According to WC, Cr3MnTe4 (space group P2/m, #10) has a net spin moment of 1.79 Bohr magnetons per atom. At the PBEsol level, ordered Ta0.5Nb1.5AsBi (space group Cm, #8) (-1.5% biaxial strain in the (010) plane) shows an E(ε) − E(0) of 4.687 meV atom⁻¹ and an average in-plane stress (tensile positive) of -2.645 GPa. According to PBE, ordered Cs0.5Li0.5TaO3 (space group Pmm2, #25) has an E_form of -2.61 eV/atom. At the LDA level, VSnS2Se2 (space group P3m1, #156) (+2% biaxial strain in the (0001) plane, other dimensions held) shows a net spin moment of 0.17 Bohr magnetons per atom. At the PBE level, Al3PAsSb (space group P3m1, #156) shows a directionally averaged hole effective mass (harmonic mean) of 0.245 m0. According to r²SCAN, ReTiMo2Te8 (space group Pmm2) (+3.38% shear strain between [100] and [010]) has a near-Fermi-level density of states (DOS, window half-width ≈ 0.4 eV) of 0.519 states/eV per atom. At the PBEsol level, HfZnO3 (space group R32, #155) (+2.25% uniaxial strain along [0001], other dimensions held) shows an electron band mass of 0.35 m0. At the PBE0 level, ordered Hf0.25Zr0.25Ti0.5O2 (space group Cmm2, #35) shows a calculated band gap Eg of 4.52 eV. According to PBEsol, ordered Cd0.25Zn0.75 (space group Pmm2, #25) (+1.6% uniaxial strain along [010]) (remark: doubtful: it relaxed to a cell whose proportions differ from the given one's by over 8%) has an E(ε) − E(0) of 0.295 meV atom⁻¹ and a tension-positive uniaxial stress of 0.279 GPa. According to PBEsol, ordered Ti0.5Hf0.5SnO4 (space group P-1, #2) has an electron band mass of 1.00 m0. According to PBEsol+SOC, ZrMoN2 (space group P-3m1, #164) has a near-Fermi-level density of states (DOS, window half-width ≈ 0.2 eV) of 0.305 states/eV per atom and a mean Fermi velocity ⟨vF⟩ of 3.538 10⁵ m/s. According to PBEsol, TaCuCo2 (space group P4/mmm) has an E_form of -0.17 eV/atom. According to HSE03, an ultrathin sheet of Sn2ZnO3 has an EA of 2.64 eV. At the r²SCAN level, Sn2HfSiO8 (space group P2, #3) shows an E_form of -2.49 eV/atom. At the r²SCAN level, zinc-blende GaBi (space group F-43m) (-1.6% uniaxial strain along [001]) shows an E(ε) − E(0) of 1.054 meV atom⁻¹ and a tension-positive uniaxial stress of -0.664 GPa. According to PBEsol, rock-salt InP (space group Fm-3m) has a cell volume per atom of 20.2 Å³/atom. In the lab, InP (F-43m) shows a volume of 25.41 Å³/atom (diffraction).